First-principles data

crystal, space group, system, method, result, lab value
SnV2S6, "C2/m, no. 12", -, rev-vdW-DF2, ΔEf -0.79 eV per atom, -
(100) NbWMo4 surface, "Cmm2, no. 35", thickness t = 7.9 Å, HSE06, electron work function 3.86 eV, -
(010) Y2LuScO6 surface, "P21/c, no. 14", thickness t = 10.9 Å, HSE03, E_vac − E_VBM 6.23 eV, -
PbSnO3, C2/c, -, PBEsol0, theoretical largest gap near EF 3.451 eV; theoretical E_LUMO − E_HOMO 3.451 eV, "PbSnO3 (Fd-3m): band gap = 2.8 eV (powder, UV-vis diffuse reflectance)"